Computed values

D019 Ni3Sn (-1.2% strain applied along the [1-100] axis) was studied in hybrid DFT (HSE06), where its volume equals 12.4 Å^3/atom. Experimentally, unstrained Ni3Sn (P63/mmc) has a volume of 12.89 Å³/atom (diffraction).
Within hybrid DFT (HSE06), As3B2Ga2Sb in Cm is found to have a volume of 19.0 Å^3/atom.
Within r²SCAN+D3(BJ)-ATM+SOC, AgPtW in P4/nmm (under biaxial strain of +2.4% in the (001) plane) is found to have a calculated band gap E_g of 0.00 eV.
Al4AsInSb4 in R3m (-1.5% strain applied along the [11-20] axis) was studied in hybrid DFT (HSE06), where its calculated band gap E_g equals 0.47 eV.
BaNiO2 in Cmcm (shear strain of +2.4% between the [001] and [010] directions) was studied in DFT (r2SCAN), where its calculated band gap E_g equals 0.85 eV.
Zn3Se2Te in Imm2 was studied in hybrid DFT (HSE06), where its calculated band gap E_g equals 1.98 eV.
Within DFT (r2SCAN), hexagonal OZr in P-62m (+0.8% strain applied along the [1-100] axis) is found to have a density of electronic states g(E) within roughly 0.2 eV on either side of the Fermi level of 0.032 states/eV per atom, a strain energy of 0.762 meV atom⁻¹ and a uniaxial stress (+ tensile, − compressive) of 2.384 GPa.
Co5Ir in C2/m was studied in vdW-DF-cx, where its density of electronic states g(E) within roughly 0.2 eV on either side of the Fermi level equals 1.382 states/eV per atom, its spin polarization around the Fermi energy equals -34.40 % and its largest single-site spin moment (m_max) equals 1.569 μB.
GeO6SnZn2 in R3 was studied in DFT-PBEsol, where its elastic stiffness coefficient c13 equals 93.37 GPa, its elastic stiffness coefficient c33 equals 225.2 GPa, its elastic stiffness coefficient c44 equals 24.62 GPa, its ν_H equals 0.370, its longitudinal wave velocity of the polycrystalline aggregate equals 5.927 km/s and its transverse elastic wave velocity in the polycrystal equals 2.691 km/s.
Within DFT (r2SCAN), Ca2HgF6 in Immm (+1.2% biaxial strain in the (001) plane) is found to have a static ε_r of 8.6.
Within DFT (r2SCAN), Eu2O2S in P-3m1 is found to have a volume of 17.6 Å^3/atom.
CdO2Sr in R-3m was studied in DFT-PBEsol, where its elastic stiffness coefficient c33 equals 168.4 GPa, its elastic stiffness coefficient c44 equals 42.02 GPa, its ν_H equals 0.340, its longitudinal wave velocity of the polycrystalline aggregate equals 5.073 km/s, its transverse elastic wave velocity in the polycrystal equals 2.500 km/s and its elastic-constant Debye temperature T_D equals 341.5 K.
Ti2CO in P4/mmm was studied in r²SCAN-L, where its density of electronic states g(E) within roughly 0.2 eV on either side of the Fermi level equals 0.472 states/eV per atom and its average Fermi velocity equals 5.373 10⁵ m/s.
AgCuMo8 in P-1 was studied in HISS, where its calculated band gap E_g equals 0.00 eV.
Within DFT (r2SCAN), KO2Rb in C2/c (+1.5% strain applied along the [001] axis) (remark: without LO-TO splitting) is found to have a highest Γ-point phonon frequency of 834 cm-1.
HgMg3Te4 in P-43m was studied in DFT (LDA), where its calculated direct band gap equals 1.019 eV.
Fr2CuAgTiTe4 in C222 was studied in DFT-PBEsol (remark: doubtful), where its static ε_r equals 10.5.
Within DFT-PBEsol, Bi2PS in R-3m is found to have a formation energy per atom of -0.08 eV/atom.
Within DFT-PBEsol, GaIO6Sn in P312 is found to have a bulk modulus K of 100 GPa.
Ca4Mg2STe5 in C2/m was studied in r²SCAN+D3(BJ)-ATM, where its reciprocal of the direction-averaged inverse hole effective mass equals 0.422 m_e.
Al4AsSb3 in R3m was studied in MACE-MPA-0 (machine-learned potential), where its elastic stiffness coefficient c44 equals 23.06 GPa, its ν_H equals 0.299, its Vickers hardness (empirical model) equals 3.910 GPa, its longitudinal wave velocity of the polycrystalline aggregate equals 4.731 km/s, its transverse elastic wave velocity in the polycrystal equals 2.532 km/s and its elastic-constant Debye temperature T_D equals 276.7 K.
Within DFT (r2SCAN), Y2SiSe in P4/mmm (on the lattice of Sc2SiSe) is found to have a density of electronic states g(E) within roughly 0.2 eV on either side of the Fermi level of 0.174 states/eV per atom, an average Fermi velocity of 6.400 10⁵ m/s, a free-carrier plasma energy averaged over all directions of 3.478 eV, a basal-plane Drude plasma energy ħω_p of 3.391 eV, an ω_p ∥ c of 3.648 eV and an orientationally averaged ρλ figure of merit of 29.57 10⁻¹⁶ Ω m².
InIr3V2 in P4/mmm was studied in WC, where its density of electronic states g(E) within roughly 0.2 eV on either side of the Fermi level equals 0.972 states/eV per atom.
Within r²SCAN+rVV10, Hf4W in I4/m is found to have a volume of 20.7 Å^3/atom.
Within SCAN+rVV10, FrFeF6 in R-3 is found to have a calculated band gap E_g of 2.14 eV.
Within hybrid DFT (HSE06), Mg4STe3 in R3m is found to have a calculated band gap E_g of 2.66 eV.
Within DFT (r2SCAN), CuGeInSeTe3 in P1 is found to have a crystal density of 5.681 g cm⁻³, an average nearest-neighbor distance of 2.537 angstrom, a lattice parameter a of 5.876 angstrom, a cell parameter along the b axis of 5.917 angstrom, a lattice parameter c of 7.245 angstrom and an avg. NN distance at the Ge site (4 neighbors) of 2.574 angstrom.
Within PET-OMat-S (machine-learned potential), Au6SbSn in Fm-3m is found to have a Voigt–Reuss–Hill shear modulus of 5.99 GPa, a Hill-averaged Young's modulus of 17.61 GPa, an elastic stiffness coefficient c11 of 117.2 GPa, an elastic stiffness coefficient c12 of 83.43 GPa, an elastic stiffness coefficient c44 of 2.47 GPa and a ν_H of 0.469.
Within SevenNet-l3i5 (machine-learned potential), Cl6La5Y in Cm (remark: doubtful: it includes the strain energy of another functional's geometry) is found to have a formation energy per atom of -1.49 eV/atom.
Within r²SCAN+rVV10, Cr2MnMo3V6 in Cmmm (-1.2% strain applied along the [010] axis) is found to have a density of electronic states g(E) within roughly 0.4 eV on either side of the Fermi level of 0.744 states/eV per atom, a strain energy of 0.787 meV atom⁻¹ and a uniaxial stress (+ tensile, − compressive) of -1.769 GPa.
CsCl-type MnRh (under biaxial strain of +1.6% in the (110) plane) was studied in HSEsol, where its magnetic moment equals 2.42 μB/atom.
Within DFT (LDA), Ge2S4SbScSe in Cm is found to have a formation energy per atom of -0.75 eV/atom.